Crystal, Space group, Theory, Bulk modulus [GPa], experiment
orthorhombic TaSbO₄, "Pnna, orthorhombic", r²SCAN, 101, -
hexagonal RuIr₂, "P6₃/mmc, hexagonal", r²SCAN, 366, -
C54 NbSi2, Fddd, r²SCAN, 169, "NbSi2 (P6222): bulk modulus = 191.5 GPa (single crystal, resonant ultrasound spectroscopy)"
tetragonal CuRhZrS₄, "P4₁22, tetragonal", r²SCAN, 103, -
Ho2ScRu2Si3, Cmcm, r²SCAN, 120, -
tetragonal NaBa₂Sr₂SiS₄, "I-4, tetragonal", r²SCAN, 40, -
orthorhombic Y₂PaRu, "Pnma, orthorhombic", r²SCAN, 60, -
tetragonal BaSr₃Te₂Se₂, "P4/nmm, tetragonal", r²SCAN+rVV10, 39, -
rhombohedral Rb₃Ta₂As₄O₁₂I, "R-3, rhombohedral", r²SCAN, 25, -
rhombohedral Zr₂Ir₃AlGe, "R3m, rhombohedral", GGA-PBEsol, 196, -
anti-CdCl2-type Y₂C, -, r²SCAN+rVV10, 67, -
YAg2In, Fm-3m, r²SCAN, 85, -